First-principles data

At the GGA-PBEsol level, Zn2BaPAs (P4mm) shows an enthalpy of formation of -0.55 eV/atom.

At the GGA-PBEsol level, SnSSe (Pc) shows a ΔE vs. I212121 order of 0.822 meV/atom.

According to SevenNet-0 (machine-learned potential), ZrSiC2 (P3m1) has a frequency of the lowest Γ-point optical mode (negative values denote imaginary frequencies) of 63.18 cm^-1.

According to PET-OMAD-S (machine-learned potential), WMo5N6 (C2/m) (+2% uniaxial strain along [010]) has a cell volume per atom of 9.9 Å³ per atom.

At the GLLB-SC level, GaAlIn2O6 (R3) (sheared by +0.75% between the [1-100] and [0001] axes) shows an electron effective mass of 0.29 mₑ.

According to MACE-MPA-0+D3(BJ) (machine-learned potential), cubic perovskite AlLaO3 ((001) plane strained biaxially by +0.75%) has a strain energy per atom of 1.428 meV/atom and a direction-averaged in-plane stress σip (positive for tension) of 2.765 GPa.

Experimentally, Te (P3121) has a C33 of 71 GPa (single crystal), a C44 of 31.4 GPa (trigonal, single crystal), a Poisson's ratio of 0.33 (hexagonal), a longitudinal speed of sound of 2610 m/s (hexagonal, 293 K), a transverse speed of sound of 1.41 km/s (polycrystal, 98% dense, ultrasonic pulse-echo) and a Debye temperature of 152 K (calorimetric, limit T to 0 K). According to r2SCAN+D4, trigonal Te has a second-order elastic constant C33 of 67.52 GPa, a second-order elastic constant C44 of 29.40 GPa, a νH of 0.219, a speed of sound (longitudinal, polycrystalline) of 2.549 km/s, an isotropic aggregate VS of 1.530 km/s and a Debye temperature derived from elastic moduli of 154.2 K.

According to r2SCAN+D4, CuAl (P-1) (uniaxial strain ∥ [001]: -2%) has a density of states within about 0.2 eV of the Fermi energy of 0.198 states/eV per atom.

In experiments on SnK2Cl6 (Fm-3m), a = 9.99 Å (K2PtCl6 type (J1_1)) and the density is 2.71 g/cm³ (cubic). According to GGA-PBE, cubic SnK2Cl6 has a lattice parameter a of 10.21 Å, a ρ of 2.559 g cm⁻³, an avg. NN distance rNN of 2.718 Å and a shortest Sn nearest-neighbor distance of 2.464 Å.

In experiments on Zn0.75Mg0.25S (alloy, P63mc), the band gap is 3.95 eV (film, 300 K, optical transmission). At the HSE level, Zn3MgS4 (P3m1) ((0001) plane strained biaxially by -0.75%) shows a calculated VBM–CBM gap of 3.60 eV.

At the r²SCAN level, TaSiC2 (R3m) (-0.8% uniaxial strain along [1-100]) shows a cell volume per atom of 12.2 Å³ per atom.

At the GGA-PBE level, Al2CuIr (P4/mmm) shows a density of states within about 0.2 eV of the Fermi energy of 0.274 states/eV per atom and an average vF of 7.032 10⁵ m/s.

At the GGA-PBEsol level, SnSi7C8 (P3m1) (remark: without LO-TO splitting) shows a top zone-centre optical mode of 940 cm^-1.

According to GGA-PBE, TeSbBr (P-6m2) has a density of states within about 0.2 eV of the Fermi energy of 0.661 states/eV per atom.

At the PW91 level, TiZr2HfN4 (C2) shows a density of states within about 0.4 eV of the Fermi energy of 0.321 states/eV per atom.

According to r2SCAN+rVV10, ReMoSe4 (P-6m2) has a net spin moment of 0.15 μB per atom.